Q: What does SCAN give for T′-La2PdO4 (space group I4/mmm)?
A: The atomic volume is 15 Å3/atom.
When it is measured, the volume is 14.82 Å³/atom (diffraction).

Task: estimate the DFT-HSE06 result for rock-salt BaS (space group Fm-3m).
Answer: calculated energy gap 3.2 eV
As measured, it has a band gap of 4.0 eV.

Task: estimate the DFT-PBEsol result for Zr₂SnBaO₆ (space group Pmm2).
Answer: static dielectric constant 73

Q: What does rev-vdW-DF2 give for ReW₂NbS₈ (space group Pmm2) (biaxially strained by -1.6% in the (010) plane)?
A: The atomic volume is 17 Å3/atom.